formula; space group; functional; remark; result; measured
HfAsTe; Immm; r2SCAN+rVV10; -; bulk elastic modulus 93 GPa; -
ScMn2; Cmcm; r²SCAN; -; magnetization M 0.02 μ_B/atom; -
Nd2OsSi2; C2/m; r2SCAN+rVV10; "4f moments left out; the magnetic order is undecided"; "maximum local magnetic moment 0.11 Bohr magnetons; saturation magnetization 0.04 T; Fermi-level spin polarization magnitude 42 %"; -
CuCdAlTe3; Cm; HSE; -; "calculated direct band gap 1.46 eV; calculated Eg^SOC 1.31 eV"; -
VFeCo4Ga2; P4/mmm; r²SCAN; -; "elastic shear modulus 103 GPa; Young's modulus (Y) 263 GPa"; -
rhombohedral Sb2Te3; R-3m; rev-vdW-DF2; -; V/N 32.8 A^3/atom; volume 31.97 Å³/atom (302 K, diffraction)
K2CuCl4·2H2O; P42/mnm; HSE; -; calculated direct band gap 3.64 eV; -
SiAs4Te7; P-3m1; r2SCAN+rVV10; -; "elastic shear modulus 27 GPa; Young's modulus (Y) 65 GPa"; -